Calculated properties

Calculations on BaSr3 in Fm-3m with r²SCAN yield an E_f of 0.01 eV per atom.
With r²SCAN, we obtain for URe2B2C in Immm a net magnetization of 0.00 μB per atom.
Calculations on monoclinic PbSnCl₄ in P2₁/m with r²SCAN yield a high-frequency relative permittivity of 4.80.
In experiments on YS (Fm-3m), the density is 4.95 g/cm³. With r²SCAN, we obtain for rock-salt YS in Fm-3m a mass per unit volume of 4.76 g/cc, an energy relative to competing phases of -45 meV/atom and a density of states at the Fermi energy of 0.45 per eV per atom.
With r²SCAN, we obtain for orthorhombic RbGaGe₂O₆ in C222₁ a mean atomic volume of 17.1 A^3/atom.
Calculations on monoclinic RbAuBr₃ in C2/m with r2SCAN+rVV10 yield an E_f of -0.96 eV per atom.
With GW (G0W0 from r2SCAN), we obtain for monoclinic Sr₂GeO₄ in P2₁/c (start: r²SCAN) a computed band gap of 6.49 eV.
Calculations on triclinic Ca₂CrN₃ in P1̄ with r2SCAN+rVV10 yield an E_f of -1.21 eV per atom.
With r²SCAN, we obtain for hexagonal MgZn₄As₃Br in P6₃mc a computed band gap of 0.73 eV.
Calculations on hexagonal NbHSe₂ in P6₃/mmc with r2SCAN, averaged at 300 K yield an avg. mh* of 1.07 m₀.
Calculations on trigonal LiYNi₂As₂ in P3̄m1 with r²SCAN yield a mass per unit volume of 6.59 g/cc, an energy relative to competing phases of 15 meV/atom, a cohesive energy Ec of 4.34 eV per atom and a density of states at the Fermi energy of 0.47 per eV per atom.
Calculations on Cs2CdH4 in I4/mmm with r²SCAN yield an ion-clamped dielectric constant (r²SCAN) of 4.19.
With r²SCAN, we obtain for tetragonal Ag₂SiAs₂ in I4̄2d a net magnetization of 0.00 μB per atom.
Experiment gives Pb2MgTeO6 (Fm-3m) a highest zone-centre phonon of 761 cm⁻¹ (powder, Raman). With r²SCAN, we obtain for cubic Pb₂MgTeO₆ (remark: without LO-TO splitting) a highest-frequency Γ mode without LO–TO splitting of 769 cm^-1.
With r²SCAN, we obtain for trigonal Li₄ZnAl in P3m1 a mass per unit volume of 2.09 g/cc, an energy relative to competing phases of 6 meV/atom, a cohesive energy Ec of 2.05 eV per atom and a density of states at the Fermi energy of 0.31 per eV per atom.
Calculations on tetragonal PtNbNBr₄ in P4 with r2SCAN+rVV10 yield a net magnetization of 0.00 μB per atom.